DFT results

HSE06 gives a Mg4HfAg5(101) slab (P4/mmm, #123) (9.4-Å-thick slab) a theoretical electronic band gap of 0.0 eV.
HSEsol predicts that Mg6S4TeSe (P1) has a theoretical electronic band gap of 3.3 eV.
HSE06 gives a slab cut parallel to the (010) plane of BaRh2In5 (approximately 8 Å thick, indexed in the ordered unit cell, with Mg on the outermost In sites) a theoretical electronic band gap of 0.0 eV.
HSE06 predicts that a RbKMnF6(110) slab (F-43m, #216) (11.8-Å-thick slab) has a theoretical electronic band gap of 5.6 eV.
PBEsol+SOC predicts that a CoCuInBi(110) slab (Pmc2_1, #26) (6.4-Å-thick slab) has a theoretical electronic band gap of 0.0 eV.
LDA predicts that a nanosheet of CoTeS (P3m1, #156) (1 ML) has a theoretical electronic band gap of 0.0 eV.
HSE06 gives a SrY4In5(101) slab (P4/mmm, #123) (11.1-Å-thick slab) a theoretical electronic band gap of 0.0 eV.
HSE06 predicts that a V8Mo(101) slab (I4/mmm, #139) (5.6-Å-thick slab) has a theoretical electronic band gap of 0.0 eV.
GW (G₀W₀@HSE06) predicts that MgAl2Se2S2 (C2, #5) has a theoretical electronic band gap of 4.5 eV.
HSE06 gives a Nb2MoGa2(101) slab (P4/mbm, #127) (7.8-Å-thick slab) a theoretical electronic band gap of 0.0 eV.
HSE06 predicts that MgPd5Al4 (P4/mmm, #123) has a theoretical electronic band gap of 0.0 eV.
HSE06+D3(BJ) gives ordered Mo0.75W0.25Se2 (Imm2, #44) a theoretical electronic band gap of 1.4 eV.
HSEsol predicts that a WFePt2(110) slab (P4/mmm, #123) (7.7-Å-thick slab) has a theoretical electronic band gap of 0.0 eV.
LDA predicts that a Ti5Ni3(110) slab (P4/mmm, #123) (4.2-Å-thick slab) has a theoretical electronic band gap of 0.0 eV.
r2SCAN predicts that NiIn2 (Fddd, #70) has a theoretical electronic band gap of 0.0 eV.
HISS gives a V2Rh3(010) slab (Immm, #71) (7.1-Å-thick slab) a theoretical electronic band gap of 0.0 eV.
HSE06 predicts that a NbSe4(100) slab (P4/mcc, #124) (5.9-Å-thick slab) (remark: doubtful) has a theoretical electronic band gap of 0.2 eV.
vdW-DF3-opt2 gives a sheet of Hf2TiSe2Te4 (C2/m) (2 layers) a theoretical electronic band gap of 0.0 eV.
r²SCAN+rVV10+SOC gives BaCrO4 (Pnma) a theoretical electronic band gap of 3.4 eV. In the lab, it shows a band gap of 2.6 eV.
HSE06 gives an YHfP2(11-20) slab (R-3m, #166) (3.8-Å-thick slab) a theoretical electronic band gap of 0.0 eV.
HSE06 predicts that a slab cut parallel to the (100) plane of CaCo4As2 (approximately 14 Å thick, indexed in the ordered unit cell, with Bi on the outermost As sites) has a theoretical electronic band gap of 0.0 eV.
PBEsol gives Hf2SnSiO8 (Imm2, #44) a theoretical electronic band gap of 2.5 eV.
HSE03 predicts that Ti3Ru (P4/mmm, #123) has a theoretical electronic band gap of 0.0 eV.
HISS predicts that a 2H delafossite AgAlO2(10-10) slab (7.5-Å-thick slab) has a theoretical electronic band gap of 3.2 eV. In experiments on bulk AgAlO2 (Pna21), the band gap is 2.95 eV (powder).